First-principles data

Crystal & Space group & Case & Theory & Result & lab value \\
\hline
ordered Al₀.₂₅Ga₀.₇₅Sb & P4̄3m & - & DFT (PBE) & lattice constant a 6.215 Å & - \\
NbTiO4 & Cmmm & - & DFT (PBE) & lattice constant a 6.683 Å; lattice constant b 6.825 Å; lattice constant c 2.984 Å; density 4.997 g/cm³; mean distance to the nearest neighbour 2.003 Å; shortest distance between two atoms 1.987 Å & - \\
Zr₈Nb₄CN₁₁ & P3̄m1 & - & r2SCAN meta-GGA & lattice constant a 6.422 Å; lattice constant c 7.841 Å & - \\
ordered Al₂.₅Ga₀.₅N₂P & P31m & Pb replacing Al (3-fold site), 6.67% Pb & DFT (PBEsol) & lattice constant a 5.920 Å; lattice constant c 5.483 Å; mean distance from the doped site to its 3 nearest neighbours 2.393 Å; change in volume per atom 3.256 % & - \\
ordered InP₀.₈As₀.₂ & R3m & Sn replacing P (site 4 of 4), 8.33% Sn & DFT (PBEsol) & lattice constant a 4.217 Å; lattice constant c 51.56 Å; mean distance from the doped site to its 4 nearest neighbours 2.726 Å; change in volume per atom 2.005 % & - \\
Mo₃Al₅ & Pmmm & Nb replacing Mo (next to 8 Al and 4 Mo), 16.7% Nb & DFT (PBEsol) & lattice constant a 3.585 Å; lattice constant b 4.160 Å; lattice constant c 8.090 Å; mean distance from the doped site to its 12 nearest neighbours 2.814 Å; change in volume per atom 1.244 % & - \\
Ga₂AlSb₃ & C222₁ & - & r2SCAN meta-GGA & lattice constant a 6.148 Å; lattice constant b 18.45 Å; lattice constant c 6.149 Å & - \\
ScInN2 & R-3m & Ga substituting for In, 1 in 8 & DFT (PBE) & lattice constant a 3.253 Å; lattice constant c 31.57 Å; mean distance from the doped site to its 6 nearest neighbours 2.245 Å; change in volume per atom -1.541 % & - \\
K₂HCl & R3̄m & - & DFT (PBE) & lattice constant a 4.293 Å; lattice constant c 21.15 Å & - \\
GeBi2Te4 & R-3m & Sb substituting for Te (3-fold site), 1 in 16 & rev-vdW-DF2 & lattice constant a 4.342 Å; lattice constant c 41.31 Å; mean distance from the doped site to its 3 nearest neighbours 3.035 Å; change in volume per atom -1.128 % & - \\
CdZn₂S₂Se & Cm & P replacing S (site 4 of 4), 12.5% P & DFT (PBE) & lattice constant a 15.11 Å; lattice constant b 3.964 Å; lattice constant c 9.675 Å; mean distance from the doped site to its 4 nearest neighbours 2.411 Å; change in volume per atom 0.044 % & - \\
L12 VPt₃ & - & - & DFT (PBEsol) & lattice constant a 3.868 Å; density 18.25 g/cm³; mean distance to the nearest neighbour 2.735 Å; shortest distance between two atoms 2.735 Å & a = 3.879 Å (diffraction) \\
InP & - & - & DFT (PBEsol) & lattice constant a 5.869 Å; density 4.789 g/cm³; mean distance to the nearest neighbour 2.542 Å; shortest distance between two atoms 2.542 Å & a = 5.87 Å (300 K), density 4.8 g/cm³ (zincblende) \\
InN & - & - & DFT-LDA & lattice constant a 3.501 Å; lattice constant c 5.662 Å; density 7.120 g/cm³; mean distance to the nearest neighbour 2.135 Å; shortest distance between two atoms 2.135 Å & a = 3.538, c = 5.704 Å (wurtzite, 295 K, synchrotron powder XRD), density 6.89 g/cm³ (298 K, Archimedean displacement) \\
VNbS₄ & Cmmm & - & DFT (PBEsol) & lattice constant a 8.216 Å; lattice constant b 8.277 Å; lattice constant c 3.216 Å; density 4.132 g/cm³; mean distance to the nearest neighbour 2.330 Å; shortest distance between two atoms 2.289 Å & - \\
ordered AlSb₀.₂₅P₀.₇₅ & P4̄3m & Si replacing Sb, 1 in 4 & DFT (PBEsol) & lattice constant a 5.613 Å; mean distance from the doped site to its 4 nearest neighbours 2.394 Å; change in volume per atom -1.504 % & - \\